orthorhombic CuCs2O2 in #71 was studied in r²SCAN+U, where its strongest infrared line equals 753 cm⁻¹, its strength of the strongest infrared line equals 417 km/mol per formula unit, its strength per volume of all the infrared lines equals 7.48 km/mol per Å³, its share of the strongest infrared line in the strength of all equals 43 % and its highest vibration at Γ, without the longitudinal shift equals 753 cm⁻¹.
delafossite CuScO2 in R-3m (temperature: 300, grain: 20, mass of: Sc, mass: 27.0) was studied in Boltzmann equation in r²SCAN+U, with Sc's mass set to 27, where its mean lattice thermal conductivity at 300 K by the Boltzmann equation in r2SCAN+U, with one element's mass changed equals 29.72 W/(m K), its lattice thermal conductivity in its best direction at 300 K by the Boltzmann equation in r2SCAN+U, with one element's mass changed equals 36.53 W/(m K), its lattice thermal conductivity in its worst direction at 300 K by the Boltzmann equation in r2SCAN+U, with one element's mass changed equals 26.31 W/(m K), its ratio of the best direction's lattice thermal conductivity to the worst's at 300 K by the Boltzmann equation in r2SCAN+U, with one element's mass changed equals 1.39, its mean lattice thermal conductivity with one isotope of each element at 300 K by the Boltzmann equation in r2SCAN+U, with one element's mass changed equals 30.43 W/(m K) and its mean width of the phonons, as a share of their frequency, at 300 K by the Boltzmann equation in r2SCAN+U, with one element's mass changed equals 1.52 %.
Within r²SCAN, monoclinic Bi4AuCu2ThLaBa in #9 is found to have a shear modulus of 37 GPa and a Young's modulus of 93 GPa.
hexagonal Ba2Na2O in #194 was studied in r²SCAN, where its net moment equals 0.00 μB per atom.
monoclinic Ga3In2O7 in #11 was studied in r²SCAN, where its energy of formation equals -1.86 eV per atom.
monoclinic Ga2NiAg2Te5 in #5 (temperature: 300) was studied in Boltzmann equation in r²SCAN (remark: without scattering by electrons or spins), where its mean lattice thermal conductivity at 300 K by the Boltzmann equation in r2SCAN equals 1.34 W/(m K), its lattice thermal conductivity in its worst direction at 300 K by the Boltzmann equation in r2SCAN equals 1.15 W/(m K) and its ratio of the best direction's lattice thermal conductivity to the worst's at 300 K by the Boltzmann equation in r2SCAN equals 1.48.
trigonal Al4LaLiSi4 in #164 was studied in Meep, on r²SCAN, where its wire-grid extinction ratio at 365 nm equals 48.0 dB and its wire-grid transmittance at 365 nm equals 59 %.
Within r²SCAN+rVV10, orthorhombic Sr3As4 in #43 is found to have an energy of formation of -1.16 eV per atom.
Within HSE, BaPbV2O7 in Cc is found to have a calculated least direct gap of 4.30 eV.
α-germanium monosulfide was studied in r²SCAN, where its shear modulus equals 19 GPa and its Young's modulus equals 44 GPa.
monoclinic GaPON2 in #8 (temperature: 300) was studied in Boltzmann equation in PET-MAD, on a structure that the potential relaxed and DFT didn't, where its mean lattice thermal conductivity at 300 K by the Boltzmann equation in a learned potential equals 42.25 W/(m K), its lattice thermal conductivity in its best direction at 300 K by the Boltzmann equation in a learned potential equals 65.83 W/(m K), its lattice thermal conductivity in its worst direction at 300 K by the Boltzmann equation in a learned potential equals 25.47 W/(m K), its ratio of the best direction's lattice thermal conductivity to the worst's at 300 K by the Boltzmann equation in a learned potential equals 2.58, its mean lattice thermal conductivity with one isotope of each element at 300 K by the Boltzmann equation in a learned potential equals 42.80 W/(m K) and its mean width of the phonons, as a share of their frequency, at 300 K by the Boltzmann equation in a learned potential equals 0.79 %.
Within r²SCAN, cubic Al2CsBr6F in #205 is found to have a volume of 36.5 Å³ per atom.
The (210) surface of CdAs4 in P41212 was studied in r²SCAN+rVV10 (remark: perhaps lowered by a distortion), where its surface energy equals 0.71 J/m².
Within r²SCAN, trigonal Al3Tc3Zr2Sc4 in #164 is found to have a net moment of 0.00 μB per atom.
RhAl3 in P63/mmc was studied in r²SCAN, where its phonon-limited resistivity at 300 K along the best direction in r2SCAN, with any correction for spin-orbit coupling equals 14.07 μΩ cm.
monoclinic Ge7Si in #6 was studied in r²SCAN, where its volume equals 23.1 Å³ per atom.
Within HSE, Bi3NbO7 in C2221 is found to have a calculated least direct gap of 3.19 eV, a calculated band gap with spin-orbit coupling of 2.87 eV, a density of 8.48 g/cm³ and an energy above competing phases of 22 meV/atom.
Within HSE, orthorhombic tungsten trioxide in #60 is found to have a calculated least direct gap of 2.70 eV and a density of 6.94 g/cm³. In experiments on it, the density is 7.16 g/cm³ (rhombic). In experiments on WO3 (P21/c), the smallest direct gap is 3.5 eV (direct optical gap, photoelectrochemical).
Within r²SCAN, rhombohedral vanadium nitride in #160 is found to have an energy of formation of -1.33 eV per atom. Measurements on VN (fcc, Fm-3m) find a formation enthalpy of -217.1 kJ/mol.
Within r²SCAN, the (001) surface of CsSbO3 in C2/m is found to have a surface energy of 0.35 J/m².
Within r²SCAN+rVV10, the (110) surface of Cs4GeTe4 in P-43n is found to have a surface energy of 0.34 J/m².
Within perturbation theory (r²SCAN), orthorhombic InLiSb4 in #62 (temperature: 600, bands: hse06, carriers: electrons, doping: 19) is found to have an electronic permittivity, as AMSET was given it of 13.9.
Within r²SCAN+U, the (210) surface of cubic FeRbCs2F6 in #225 is found to have a surface energy of 0.41 J/m².
Within r²SCAN, orthorhombic palladium(II) chloride in #58 is found to have a volume of 26.0 Å³ per atom. When it is measured, the volume is 23.33 Å³/atom (diffraction).